Computed values

Calculations on hcp metallic silver(0001) surface (space group P6$_{3}$/mmc, hexagonal) (19.1-Å-thick slab) with PW91 yield a surface energy of 0.9 J m-2. Experimentally, Ag (Fm-3m) has a mean surface energy of 1.14 J/m² (crystal-vapour).
With PBEsol, we obtain for the (10-10) surface of alpha-NaS (space group P-62m) (11.0 Å film) a surface energy of 0.5 J m-2.
Calculations on the (001) surface of bunsenite (nickelous oxide) (8.4-Å-thick slab) with vdW-DF-cx (remark: not the ground state; doubtful: it includes the strain energy of another functional's geometry) yield a surface energy of 1.2 J m-2.
With LDA, we obtain for hexagonal Mn$_{3}$Sn (space group P6$_{3}$/mmc, hexagonal) a net magnetic moment μ of 1.1 μB/atom.
With PBE, we obtain for Cl$_\text{S}$ (site 2 of 4) in 8H-zinc monosulfide (space group P6$_{3}$mc, hexagonal) (substitution level 1/24) a cell parameter a of 3.866 Å, a c-axis length of 25.32 Å, a ⟨d$_{NN}$⟩ (dopant site, 4-fold coordination) of 2.584 Å and a ΔV$_{atom}$/V$_{atom}$ of 1.742 %.
Calculations on the (100) surface of monoclinic GaAlO3 (space group C2/m) (11.7 Å film) with HSE06@PBE yield an electron affinity (EA) of 3.2 eV.
Calculations on β-divanadium pentoxide with PBE+D3(BJ) yield an atomic volume of 12 Å³/atom. When V2O5 (Pmmn) is measured, the volume is 12.65 Å³/atom (diffraction).
With PBE, we obtain for the (100) surface of RhO2 (space group P42/mnm) (6.7 Å film) an electron work function of 6.3 eV.